| crystal | space group | case | method | volume [Å³/atom] | lab value |
|---|---|---|---|---|---|
| Pb5STe4 | R-3m, No. 166 | - | MACE-MPA-0 (machine-learned potential) | 33.7 | - |
| SrPb2SnTe4 | P4/mmm, No. 123 | - | optB88-vdW | 35.3 | - |
| Ag2VPO6 | C2/m, No. 12 | at 8 GPa | DFT (r2SCAN) | 11.2 | Ag2VPO6 (C2/m) at ambient pressure: volume 12.33 Å³/atom (diffraction) |
| wurtzite CdSe | P63mc | +1% biaxial strain in the (10-10) plane | DFT (r2SCAN) | 29.1 | unstrained CdSe (P63mc): volume 28.05 Å³/atom (diffraction) |